Measurements on unstrained NbAs (body-centred tetragonal, non-centrosymmetric (C4v), I41md) find a highest zone-centre phonon of 275 cm⁻¹ (single crystal, 300 K, Raman spectroscopy). With LDA, we obtain for NbAs (niobium arsenide) (I4$_1$md, No. 109) ((110) in-plane biaxial strain of -2%) (remark: without LO-TO splitting) a top zone-centre optical mode of 311 cm⁻¹.
Calculations on SnCuP (tin copper phosphide) (P-62m, No. 189) with PET-OMAD-S (machine-learned potential) (remark: without LO-TO splitting) yield a top zone-centre optical mode of 252 cm⁻¹.
Calculations on CdZnS$_2$ (cadmium zinc sulfide) (P3m1, No. 156) ((0001) in-plane biaxial strain of +1%) with PBEsol (remark: without LO-TO splitting) yield a top zone-centre optical mode of 322 cm⁻¹.
With PBEsol, we obtain for hexagonal Ni$_3$Sn ((10-10) in-plane biaxial strain of -1.6%) (remark: without LO-TO splitting) a top zone-centre optical mode of 293 cm⁻¹.
Calculations on Mg$_2$HgN$_2$ (magnesium mercury nitride) (I4/mmm, No. 139) with r2SCAN (remark: without LO-TO splitting) yield a top zone-centre optical mode of 649 cm⁻¹.
With PBEsol, we obtain for Mo4Cu (I4/m) (remark: without LO-TO splitting) a top zone-centre optical mode of 234 cm⁻¹.
With PBEsol, we obtain for Hf2MnPd (Fm-3m) (remark: without LO-TO splitting) a top zone-centre optical mode of 182 cm⁻¹.
Calculations on TaO (R-3m) (at 16 GPa) with HISS (remark: without LO-TO splitting) yield a top zone-centre optical mode of 479 cm⁻¹.